{"formula": "tetragonal MoTiZr2N4", "sg": "I4/mmm, no. 139", "xc": "r²SCAN", "volume [Å³/atom]": 11}
{"formula": "monoclinic Cu10RhPt", "sg": "C2/m, no. 12", "xc": "HSE", "density of states within about 0.4 eV of the Fermi level [states/eV per atom]": 0.263, "energy of mixing from RhCu5 and PtCu5 in the Cmmm structure [meV/atom]": 2.316}
{"formula": "monoclinic AlInAuAgS2Se2", "sg": "C2, no. 5", "xc": "LAK", "remark": "doubtful: it includes the strain energy of another functional's geometry", "formation energy [eV/atom]": -0.7}
{"formula": "orthorhombic AlIn2ScN4", "sg": "Cmmm, no. 65", "xc": "HSE12s", "theoretical smallest direct gap [eV]": 2.369}
{"formula": "tetragonal GaScY", "sg": "P4/nmm, no. 129", "xc": "MACE-MPA-0 (machine-learned potential)", "bulk modulus [GPa]": 57}
{"formula": "tetragonal Al2Co3Si", "sg": "P4/mmm, no. 123", "xc": "DFT-LDA", "density of states within about 0.2 eV of the Fermi level [states/eV per atom]": 0.679, "spin polarisation near the Fermi level [%]": 5.99, "largest spin moment on one atom [μB]": 0.347}
{"formula": "tetragonal Pb2SiO4", "sg": "I4/mmm, no. 139", "xc": "HISS", "theoretical smallest direct gap [eV]": 3.461, "hole mass (harmonic mean over directions) [m_e]": 0.703}
{"formula": "tetragonal Pd6NbMg", "sg": "P4/mmm, no. 123", "xc": "GGA-PBEsol", "resistivity at 300 K [μΩ cm]": 17}
{"formula": "monoclinic Ga3Al2P3Se3", "sg": "Pm, no. 6", "xc": "r²SCAN", "remark": "doubtful", "electron effective mass [m_e]": 0.25}
{"formula": "orthorhombic NbHf2TiC4", "sg": "Pmm2, no. 25", "xc": "r²SCAN", "formation energy [eV/atom]": -1.0}
{"formula": "monoclinic NiCo2Au3O6", "sg": "C2/m, no. 12", "xc": "HISS", "remark": "not the ground state", "volume [Å³/atom]": 11}
{"formula": "trigonal Mg5CaAs4", "sg": "P-3m1, no. 164", "xc": "PET-MAD-S 1.6 (machine-learned potential)", "shear modulus (Hill average) [GPa]": 31.85, "Young's modulus (Hill average) [GPa]": 79.93, "elastic constant C11 [GPa]": 107.3, "elastic constant C12 [GPa]": 41.62, "elastic constant C13 [GPa]": 24.93, "elastic constant C33 [GPa]": 94.75}
{"formula": "Sn2GeSi", "sg": "C2", "case": "-1.2% uniaxial strain along [100]", "xc": "GFN1-xTB (tight binding)", "volume [Å³/atom]": 27}
{"formula": "cubic GaCoMn2", "sg": "F-43m, no. 216", "case": "+3.6% biaxial strain in the (001) plane", "xc": "DFT-LDA", "remark": "doubtful", "density of states within about 0.2 eV of the Fermi level [states/eV per atom]": 0.364, "mean Fermi velocity [10⁵ m/s]": 1.611, "spin polarisation near the Fermi level [%]": 58.73, "largest spin moment on one atom [μB]": 2.305, "energy relative to the unstrained cell [meV/atom]": 23.80, "mean in-plane stress, positive in tension [GPa]": 9.897}
{"formula": "orthorhombic BaSeBr", "sg": "Immm, no. 71", "xc": "HSE", "theoretical smallest direct gap [eV]": 2.907}
{"formula": "monoclinic AgCuGeS2Te", "sg": "Cm, no. 8", "xc": "N12", "volume [Å³/atom]": 23}
{"formula": "orthorhombic ZnSrO2", "sg": "Cmcm, no. 63", "case": "on the lattice of BaZnO2", "xc": "HSE", "theoretical band gap [eV]": 3.2, "expt.": "ZnSrO2 (Pnma): band gap 3.95 eV (nanostructure, optical absorption edge)"}
{"formula": "Ta3Mo", "sg": "P4/nmm", "xc": "HSE", "theoretical band gap [eV]": 0.0}
{"formula": "monoclinic MoW2Al3", "sg": "P2/m, no. 10", "xc": "EAM (force field)", "lowest optical phonon at the zone centre (negative if imaginary) [cm⁻¹]": 65.56}
{"formula": "SiGe3O8", "sg": "C2/m", "xc": "GGA-PBEsol", "remark": "without LO-TO splitting", "highest zone-center phonon [cm-1]": 843}
{"formula": "tetragonal Al2Ag2Sr", "sg": "I4/mmm, no. 139", "xc": "r²SCAN+rVV10", "remark": "doubtful: it includes the strain energy of another functional's geometry", "formation energy [eV/atom]": -0.2}
{"formula": "Ti6AlGaC2", "sg": "Fm-3m", "xc": "GGA-PBEsol", "formation energy [eV/atom]": -0.7}
{"formula": "rhombohedral PtY2Te", "sg": "R-3m, no. 166", "xc": "HSE", "formation energy [eV/atom]": -1.4}
{"formula": "TeCl3", "sg": "Cm", "case": "at 4 GPa", "xc": "HSE06+D3", "lattice constant a [Å]": 6.032, "lattice constant b [Å]": 10.93, "lattice constant c [Å]": 6.417, "density [g/cm³]": 3.874, "mean distance to the nearest neighbour [Å]": 2.439, "shortest distance from Cl to its first shell of neighbours [Å]": 2.368}